Computed values

SbB7N8 [Cmm2, no. 35] | rev-vdW-DF2 | formation energy: -0.6 eV/atom
ordered Sn0.1Ge0.9 [Imm2, no. 44] | DFT (PBE) | formation energy: 0.0 eV/atom
aluminum orthotantalate [Cmc2_1, no. 36] | DFT (PBEsol) (remark: doubtful) | hole mass (harmonic mean over directions): 1.253 m_e
TaNbC (tantalum niobium carbide) [P3m1, no. 156], ε_biax = +3% in the (10-10) plane | r2SCAN meta-GGA | energy relative to the unstrained cell: 34.73 meV/atom | mean in-plane stress, positive in tension: 12.40 GPa
In6Se7 [P21/m] | DFT (PBEsol) | volume: 25 Å³/atom; vs experimental value: In6Se7 (P21): volume = 25.55 Å³/atom (diffraction)
layered perovskite Sr2MoO4, under an applied pressure of 8 GPa | DFT (PBE) | density of states within about 0.2 eV of the Fermi level: 0.346 states/eV per atom
zinc blende magnesium monosulfide | DFT (PBE) | bulk modulus: 56 GPa; vs experimental value: MgS (Fm-3m): bulk modulus = 78.9 GPa (powder, high-pressure equation of state)
ordered Ba2NCl0.2Br0.8 [R-3m, no. 166], under uniaxial strain of +0.75% in the [11-20] direction | DFT (PBEsol) | energy relative to the unstrained cell: 0.208 meV/atom | uniaxial stress, positive in tension: 0.337 GPa
wolfram [Im-3m, no. 229] | DFT (PBE) | volume: 16 Å³/atom; vs experimental value: volume = 15.85 Å³/atom (diffraction)
La2LuTaO7 (lanthanum lutetium tantalum oxide) [Cmmm, no. 65] | r2SCAN meta-GGA | volume: 15 Å³/atom
W2As3 (tungsten arsenide) [C2/m, no. 12] | DFT (PBEsol) | density of states within about 0.2 eV of the Fermi level: 0.372 states/eV per atom
In2TeSe, sheet | PBE+D3(BJ) (remark: doubtful) | ionization energy: 5.3 eV